DFT results

Calculations on a sheet of InSbSe3 with GGA-PBEsol yield an electron affinity of 4.85 eV. With GGA-PBEsol, we obtain for a monoclinic Zr3MoC2N2(010) slab (Cm) (6.4 Å thick film) a density of states within about 0.2 eV of the Fermi level of 0.400 states/eV per atom. With WC, we obtain for a neutral Lu vacancy in Sr2LuNbO6 (P21/c) (40-atom cell, from the pure elements) (remark: doubtful: it includes the strain energy of another functional's geometry) a formation energy of 13.43 eV. With HSEsol, we obtain for an orthorhombic CrZrTaC3(010) slab (Imm2) (4.5 Å thick film) (remark: doubtful: it includes the strain energy of another functional's geometry) a surface energy of 1.81 J/m2. With r2SCAN meta-GGA, we obtain for rhombohedral AuSnSb (R3) a density of states within about 0.4 eV of the Fermi level of 0.436 states/eV per atom. With r2SCAN meta-GGA, we obtain for the (11-20) surface of SrSnS3 (R-3) (6.8 Å film) an electron affinity of 4.38 eV. With HSE06 hybrid DFT, we obtain for the (111) surface of RuIr3 (Pm-3m) (4.4 Å film) a work function of 5.47 eV. Calculations on monoclinic BaMg2MnSe4 (P2_1/m) with N12 yield a largest spin moment on one atom of 3.941 μB. Calculations on the (001) surface of MgZrCo (Cmcm) (11.9 Å film) with r2SCAN+rVV10 yield a density of states within about 0.2 eV of the Fermi level of 0.839 states/eV per atom. Calculations on ErCrO4 (I41/a) with GGA-PBEsol yield a volume of 11.5 Å³/atom. In the lab, ErCrO4 (I41/amd) shows a volume of 12.84 Å³/atom (diffraction). Calculations on trigonal ZrVAt6 (P-31m) with r2SCAN+D3(BJ) yield a largest spin moment on one atom of 2.559 μB. Calculations on a Ta_Ge center in monoclinic Ge2N2O (Cm) (1 out of 12) with r2SCAN meta-GGA yield a substitution energy of -0.75 eV.